InGa3Te4 (P3m1), +1% biaxial strain in the (0001) plane / DFT (LDA) / atomic volume: 30.8 Å3/atom
LaLuO3 (P3m1) / HSE03 / calculated Eg: 5.06 eV [experiment: LaLuO3 (Pnma): optical gap = 5.6 eV (at an unstated temperature, on a single crystal)]
Ni5Pt3CoFe3 (Pmmm), +2.25% shear strain between [001] and [100] / DFT (PBEsol) / nearest-neighbor distance averaged over all atoms: 2.490 Å / smallest first-neighbour distance of platinum: 2.534 Å / maximum first-shell Pt–neighbour separation r_max: 2.698 Å
MoVCsO6 (Imma) / PBE+U / lattice constant a: 7.110 Å / lattice parameter b: 7.320 Å / c-axis lattice parameter: 10.21 Å